| Formula | Symmetry | System | Method | Remark | Result | experimental value |
|---|---|---|---|---|---|---|
| HfTi3O8 | I-42m | - | DFT (PBEsol) | - | hole mass (harmonic mean over directions) 1.365 m_e | - |
| MoTe2 | - | sheet, +1.5% uniaxial strain in its plane, at right angles to a shortest lattice vector, other dimensions held | DFT-LDA | - | work function 4.73 eV | - |
| IrOS | Cmmm | - | DFT (PBE) | - | volume 14.0 Å³/atom | - |
| ScGe2SbSe5 | P3m1 | - | PET-MAD-S 1.6 (machine-learned potential) | doubtful: it includes the strain energy of another functional's geometry | energy of formation -0.66 eV/atom | - |
| GaIn2P2As | P3m1 | - | DFT (PBE) | - | volume 25.8 Å³/atom | - |
| α-GeTe | - | - | DFT-LDA | - | shear modulus (Hill average) 34.95 GPa; Young's modulus (Hill average) 84.50 GPa; elastic constant C11 113.3 GPa; elastic constant C12 20.70 GPa; elastic constant C13 29.08 GPa | shear modulus = 20 GPa (resonant ultrasound spectroscopy at room temperature), Young's modulus = 50.9 GPa (resonant ultrasound spectroscopy at room temperature) |
| ZnSiN2 | R-3m | - | DFT (PBEsol) | - | elastic Debye temperature 752.5 K | - |
| Ba2Ca3Co2Sb6 | Pbam | - | DFT (PBE) | - | lattice constant a 12.70 Å; lattice constant b 14.18 Å; lattice constant c 4.502 Å | - |
| TaVO5 | P2/m | - | MS2 | - | calculated smallest direct gap 1.252 eV | - |
| Mg3SSe2 | P3m1 | - | LDA (VWN) | - | hole mass (harmonic mean over directions) 0.560 m_e | - |
| LiZnPO4 | I-4 | - | DFT (PBEsol) | - | mean electron mass 0.53 m_e | - |
| InGaPAs | R3m | +0.75% biaxial strain in the (0001) plane | PBE0@PBE | doubtful: a single step from semilocal orbitals may not be sound here | calculated smallest direct gap 1.054 eV | - |